Simulation summary

Al6AsSb5 in P3m1; HSE; calculated lowest direct band-gap energy E_dir: 1.105 eV; directional harmonic mean hole mass ⟨1/mh*⟩⁻¹: 0.223 m0
Ag3PS4 in P-43m, +1% biaxial strain in the (111) plane; HSE; calculated lowest direct band-gap energy E_dir: 1.971 eV; E(ε) − E(0): 0.905 meV atom⁻¹; mean in-plane stress (negative in compression): 0.650 GPa [experimental value: unstrained Ag3PS4 (Pmn21): band gap 2.43 eV (powder, diffuse reflectance)]
GaAl2B2N5 in R3m, -2.25% biaxial strain in the (0001) plane; r2SCANh; calculated lowest direct band-gap energy E_dir: 4.888 eV
CdBaO2 in Pnma, No. 62, in the SrCdO2 lattice; HISS; calculated lowest direct band-gap energy E_dir: 3.372 eV